Compound  Space group  System  expt.  Theory  Remark  Result
tetragonal As₄BeCdSn₂ (100)  #82  -  -  RPBE  -  ΔE_ads(CO) at the RPBE level -0.65 eV
monoclinic Cu₂Se₃Si  #9  -  -  r²SCAN  -  electronic part of the relative permittivity at the r²SCAN level 10.30
triclinic Cd₁₆Mg₇Se₃₂WZn₈  #1  -  -  r2SCAN+rVV10  -  theoretical electronic band gap 0.19 eV
Zr5Sb3P  P63/mcm  (11-22) surface  -  r²SCAN  -  surface formation energy 1.10 J/m2
CoF2  P42/mnm  -  ordered moment 2.57 μB (rutile, powder, for Co, neutron diffraction)  r2SCAN+U  -  maximum atomic magnetic moment μ_max 2.64 μB; magnetization 0.00 T; energy of the lowest non-ferromagnetic order relative to the ferromagnetic state -12 meV per magnetic atom
hexagonal yttrium oxide sulfide  #164  -  band gap 4.8 eV  DD-r2SCANH with spin-orbit coupling  -  theoretical electronic band gap 4.81 eV
Dy2Rh3Si5  C2/c  -  -  r²SCAN  -  enthalpy of formation -1.04 eV/atom
TiTaTc2  Fm-3m  -  -  r²SCAN  -  density ρ 11.47 g/cm³; E_hull (compound itself excluded from the hull) -15 meV/atom; atomisation energy per atom 6.88 eV/atom; electronic DOS g(E_F) 0.74 per eV per atom
Ca3Mg2Cu2P4  P-3m1  interstitial Li  -  a hydrogen-like model (on r2SCAN's band mass)  a hydrogen-like estimate  defect donor level below the conduction band edge 0.03 eV; ionization energy of the deepest defect level, measured from the nearer band edge 0.03 eV
Ca2ZnIrO6  P21/c  (011) surface  -  r²SCAN  -  surface formation energy 1.07 J/m2
rhombohedral Mn₃Se₆W  #146  -  -  r²SCAN  -  V/N 21.6 Å³/atom
monoclinic Co₃Li₄Nb₂O₁₆Ti₃  #8  -  -  r²SCAN  -  enthalpy of formation -2.55 eV/atom
rhombohedral Bi₆MoO₁₂  #148  -  -  HSE06  -  V/N 15.6 Å³/atom
SrCdO2  P4/mmm  -  -  r²SCAN  -  enthalpy of formation -2.07 eV/atom
hexagonal SiP₂O₇ (silicon diphosphate)  #176  Br in an interstitial position  -  the study of a defect in DD-RSH-CAM (with r2SCAN's lattice and size correction)  -  donor level below the CBM (DD-RSH-CAM) 7.50 eV; DD-RSH-CAM acceptor transition level of the defect relative to the valence band maximum 5.62 eV; DD-RSH-CAM depth of the defect's deepest level from the nearer band edge 5.60 eV
monoclinic C₄Hf₂Ti₃ (312̄)  #12  -  -  r²SCAN  -  surface formation energy 1.88 J/m2